Simulation summary

Q: What does DFT-r2SCAN give for ZnO (spin-restricted)?
A: The volume is 11.8 Å³/atom.
As measured, ZnO (P63mc) has a volume of 11.90 Å³/atom (293 K, diffraction).

Q: What does DFT-HSE06 give for TbTiO$_3$Br (space group C2/m)?
A: The volume is 15.9 Å³/atom.

Task: estimate the r²SCAN+rVV10 result for Hg$_3$In$_2$Se$_3$S$_3$ (space group R3).
Answer: volume 27.8 Å³/atom

Q: What does DFT-PBEsol give for Y$_3$Te$_2$Se (space group C2/m)?
A: The volume is 26.4 Å³/atom.

Q: What does r²SCAN+rVV10 give for NaCa$_2$IO$_6$ (space group P2$_1$/c)?
A: The volume is 12.4 Å³/atom.

Task: estimate the DFT-r2SCAN result for In$_7$CrV$_8$O$_{32}$ (space group C2/m).
Answer: volume 13.3 Å³/atom

Q: What does DFT-r2SCAN give for tetragonal N2PbSr2 (space group P4_2/mbc)?
A: The volume is 20.8 Å³/atom.

Task: estimate the r²SCAN+rVV10 result for ScInTe3 (space group R3m).
Answer: volume 33.0 Å³/atom

Q: What does r²SCAN+rVV10 give for AuIn$_{17}$Se$_{27}$ (space group P1)?
A: The volume is 26.3 Å³/atom.

Q: What does r²SCAN+rVV10 give for RbSnTe$_3$ (space group P$\bar{1}$)?
A: The volume is 40.0 Å³/atom.

Task: estimate the DFT-r2SCAN result for Pd$_5$Bi$_2$ (space group C2/m).
Answer: volume 18.1 Å³/atom

Q: What does DFT-r2SCAN give for DyPtIn (space group Pnma)?
A: The volume is 21.6 Å³/atom.
As measured, DyPtIn (P-62m) has a volume of 21.29 Å³/atom (diffraction).

Q: What does DFT-r2SCAN give for V$_{11}$Cr$_4$ (space group P4$_2$/mnm)?
A: The volume is 12.9 Å³/atom.

Q: What does r²SCAN+rVV10 give for Sc$_2$InN (space group P6$_3$/mmc) (spin-restricted)?
A: The volume is 17.0 Å³/atom.

Task: estimate the r²SCAN+rVV10 result for Y$_{26}$S$_{27}$ (space group Fm$\bar{3}$m) (spin-restricted).
Answer: volume 21.3 Å³/atom

Q: What does DFT-r2SCAN give for CdAl$_2$O$_4$ (space group R3m)?
A: The volume is 10.8 Å³/atom.

Q: What does r²SCAN+U give for LiFeO2 (space group P41212)?
A: The volume is 11.5 Å³/atom.

Q: What does r²SCAN+rVV10 give for CdAlSbTe (space group Pmm2) (spin-restricted)?
A: The volume is 31.7 Å³/atom.

Q: What does r²SCAN+rVV10 give for CaNiIn$_2$ (space group Cmcm)?
A: The volume is 21.0 Å³/atom.

Q: What does r²SCAN+rVV10 give for ZnF$_2$ (space group Pbcn)?
A: The volume is 11.2 Å³/atom.
Experiment gives ZnF2 (P42/mnm) a volume of 11.55 Å³/atom (diffraction).

Q: What does DFT-HSE06 give for Ca$_2$Mn$_3$O$_8$ (space group C2/m)?
A: The volume is 11.4 Å³/atom.
In the lab, Ca2Mn3O8 (C2/m) shows a volume of 11.53 Å³/atom (diffraction).

Q: What does DFT-PBEsol give for La3NiIr2 (space group Pnma)?
A: The volume is 22.9 Å³/atom.

Task: estimate the r²SCAN+rVV10 result for Ca$_2$ZnBi$_2$ (space group Cmc2$_1$).
Answer: volume 29.1 Å³/atom

Q: What does DFT-HSE06 give for TiV$_2$O$_4$ (space group Cmmm)?
A: The volume is 11.0 Å³/atom.

Task: estimate the r²SCAN+rVV10 result for Ba$_6$Zn$_7$F$_{26}$ (space group C2/m).
Answer: volume 13.8 Å³/atom
In experiments on Ba6Zn7F26 (C2/m), the volume is 14.16 Å³/atom (diffraction).

Task: estimate the DFT-r2SCAN result for K2NiF4-type K$_2$MgF$_4$.
Answer: volume 14.7 Å³/atom

Q: What does DFT-r2SCAN give for DyMg$_2$Ru (space group Pnma)?
A: The volume is 21.0 Å³/atom.

Q: What does r²SCAN+U give for MgTi$_{11}$O$_{20}$ (space group Cm)?
A: The volume is 11.8 Å³/atom.

Q: What does r²SCAN+rVV10 give for Rb3CuSe2 (space group R-3c)?
A: The volume is 37.2 Å³/atom.

Q: What does r²SCAN+rVV10 give for Y2S3 (space group R-3m)?
A: The volume is 25.3 Å³/atom.
In the lab, Y2S3 (P21/m) shows a volume of 23.57 Å³/atom (293 K, diffraction).

Task: estimate the HSE06+D3 result for MgGa$_2$SiN$_4$ (space group Pmn2$_1$).
Answer: volume 10.7 Å³/atom

Q: What does r²SCAN+rVV10 give for LiSc(CN2)2 (space group Pbcn)?
A: The volume is 11.3 Å³/atom.